[DFT-r2SCAN] monoclinic CaSb2 [P21/m, #11] (remark: doubtful: this method may have relaxed the cell to another structure than the given one): cell volume per atom = 29.4 Å³/atom
[rVV10] orthorhombic CrSBr [Pmmn, #59]: theoretical density = 4.030 g/cm3, nearest-neighbor distance averaged over all atoms = 2.452 Å, unit-cell edge length a = 3.572 Å, b lattice parameter = 4.772 Å, c-axis lattice parameter = 7.927 Å, Cr-site bond length averaged over the 6 nearest neighbours = 2.457 Å [experimental value: density = 4.099 g/cm³ (single crystal, 294 K, X-ray density, single-crystal X-ray diffraction), a = 3.513, b = 4.746, c = 7.917 Å (single crystal, 15 K, synchrotron single-crystal X-ray diffraction, on the paper's own axes)]
[optB88-vdW] monoclinic NbTaAsP [Pc, #7]: cell volume per atom = 17.0 Å³/atom
[DFT (LDA)] hexagonal Ga2Y [P63/mmc, #194], lattice fixed to that of CaGa2: average DOS within approximately ±0.4 eV of the Fermi level = 0.451 states/eV per atom
[SevenNet-l3i5 (machine-learned potential)] SbPO4 [Cmcm]: lowest zone-centre optic mode frequency (negative when imaginary) = 24.59 1/cm
[DFT-PBEsol] Ti3AlC2N2 [P3m1]: lowest zone-centre optic mode frequency (negative when imaginary) = 198.6 1/cm, ab-plane electron-phonon resistivity at 300 K = 37.13 μΩ·cm, phonon-limited electrical resistivity ρc at 300 K = 16.23 μΩ·cm, electron-phonon coupling parameter = 0.287, electron mean free path at 300 K = 7.767 nm
[HSE06+D3(BJ)] MgPb2I6 [C2/m], -3% uniaxial strain along [010]: calculated band gap = 3.03 eV
[DFT-HSE06] orthorhombic VCu2BaS4 [I222, #23]: ΔEf = -1.11 eV/atom